Simulation summary

PbBi2RuO6 (lead bismuth ruthenium oxide) in R32, under 6 GPa; SevenNet-0 (machine-learned potential); V/N: 15.6 A^3/atom
SnWO5 (tin tungsten oxide) in I4mm, under 1.5 GPa; PBE; V/N: 18.7 A^3/atom
Mg2GeSiN4 in Pc, +0.8% uniaxial strain along [100]; PBEsol; V/N: 11.3 A^3/atom
frankdicksonite (BaF2); WC; V/N: 19.4 A^3/atom; vs experiment: volume = 19.86 Å³/atom (diffraction)
BiTaTe4 (bismuth tantalum telluride) in P-6m2, -2.25% axial strain in the [11-20] direction; rev-vdW-DF2; V/N: 29.7 A^3/atom
YSc4InN6 in C2; SevenNet-l3i5 (machine-learned potential); V/N: 12.4 A^3/atom
intermetallic Nb3Mo3Al2 in R32; PET-OMAD-S (machine-learned potential); V/N: 15.9 A^3/atom
intermetallic TiCu in P-6m2, under 5 GPa; revPBE; V/N: 14.3 A^3/atom; vs experiment: TiCu (P4/mmm) at ambient pressure: volume = 14.08 Å³/atom (diffraction)
Ga6Al2SbAs7 in P3m1; PBEsol; V/N: 23.5 A^3/atom
WMoSe2Te2 in P3m1; rev-vdW-DF2; V/N: 22.9 A^3/atom
Mg3Be3Zn2S8 (magnesium beryllium zinc sulfide) in C2/m, under 2 GPa; PBE; V/N: 16.7 A^3/atom
SnSi7Ge8 in Pm, -1% biaxial strain in the (100) plane; PET-OMat-S (machine-learned potential); V/N: 22.5 A^3/atom
SnS in Pnma; PBEsol; V/N: 23.5 A^3/atom; vs experiment: volume = 24.31 Å³/atom (diffraction)
low cristobalite (SiO2), under 7.5 GPa; Tersoff (force field); V/N: 12.8 A^3/atom; vs experiment: SiO2 (P41212) at ambient pressure: volume = 14.36 Å³/atom (301 K, diffraction)
ScF3 (scandium fluoride) in Pm-3m; r2SCAN; V/N: 16.4 A^3/atom; vs experiment: volume = 16.15 Å³/atom (300 K, diffraction)
Ge3Si3N8 in P-6, biaxially strained by +2.4% in the (0001) plane; PBE; V/N: 12.1 A^3/atom
Ca2ReCrO6 (calcium rhenium chromium oxide) in Fm-3m; PBE+U; V/N: 11.9 A^3/atom
AuCu3Sn4 in C2; LDA; V/N: 18.8 A^3/atom
rock-salt HfN in Fm-3m; PBE; V/N: 11.7 A^3/atom; vs experiment: volume = 11.53 Å³/atom (diffraction)
anatase-type ZrO2, biaxially strained by +3% in the (001) plane; PET-OMat-S (machine-learned potential); V/N: 15.0 A^3/atom; vs experiment: unstrained ZrO2 (P21/c): volume = 11.88 Å³/atom (diffraction)
Ge7Si in P3m1; PBE; V/N: 23.3 A^3/atom
Cr2AlC MAX phase, under 3 GPa; PET-OMAD-S (machine-learned potential); V/N: 10.6 A^3/atom
α-NaS, -2% axial strain in the [1-100] direction; PET-MAD-S 1.6 (machine-learned potential); V/N: 22.1 A^3/atom; vs experiment: unstrained NaS (R-3m): volume = 26.23 Å³/atom (diffraction)
BiTeCl in P63mc, biaxially strained by +1.6% in the (0001) plane; r2SCAN+D3(BJ); V/N: 33.3 A^3/atom